First-principles data

At the HSE level, monoclinic Al₄As₂PSb (space group Pm) (+0.8% [001] uniaxial strain) shows a calculated band gap of 1.38 eV. At the HSE06@PBE level, triclinic ordered Si₂.₇₅Ge₀.₂₅N₄ (space group P1) shows a calculated band gap of 5.94 eV. At the PBE+U level, cubic Cl₈K₆Mn (space group Fm3̄m) shows a largest atomic spin magnetic moment of 4.662 Bohr magnetons. According to vdW-DF2, trigonal S₂Se₂TaTi (space group P3m1) has a density of states within about 0.2 eV of the Fermi energy of 0.502 states/eV per atom. At the GGA-PBEsol level, Laves phase Bi₂K shows a volume of 36.1 Å³/atom. According to GGA-PBE, a two-dimensional structure of ordered GaSe₀.₅S₀.₅ (ε_biax = +1% in plane) has an ionization potential (IP) of 5.94 eV. According to GGA-PBEsol, L10 NiFe (space group P4/mmm) has a net spin moment of 1.58 μB per atom. Measurements on Fe0.5Ni0.5 (alloy, Fm-3m) find a saturation moment per atom of 1.69 μB (experimental value quoted from Swartzendruber et al.). According to r²SCAN, NbP (space group I41md) (remark: doubtful) has an elastic modulus C44 of 99.51 GPa, a Poisson's ratio (Hill) of 0.263, a polycrystalline longitudinal sound velocity of 7.296 km s⁻¹, a transverse sound velocity vt of the polycrystalline aggregate of 4.139 km s⁻¹ and a ΘD (elastic) of 544.0 K. In experiments on NbP (I41md), the C44 is 109 GPa (tetragonal non-centrosymmetric, single crystal, 77 K, ultrasound pulse-echo). At the SCAN level, a sheet of PbCl2 shows a mean 2D Young's modulus of 19.28 N/m. According to GGA-PBE, InGaAl2N4 (space group Pm) has a volume of 12.2 Å³/atom. At the GGA-PBE level, trigonal Al₃As₂Sb (space group P3m1) shows an elastic modulus C13 of 28.94 GPa, an elastic modulus C33 of 121.5 GPa, an elastic modulus C44 of 31.59 GPa, a Poisson's ratio (Hill) of 0.247, an empirical Vickers hardness estimate of 5.401 GPa and a polycrystalline longitudinal sound velocity of 5.304 km s⁻¹. According to GGA-PBE, cubic AsBiNi₅ (space group Fd3̄m) has a lattice parameter a of 11.59 Å.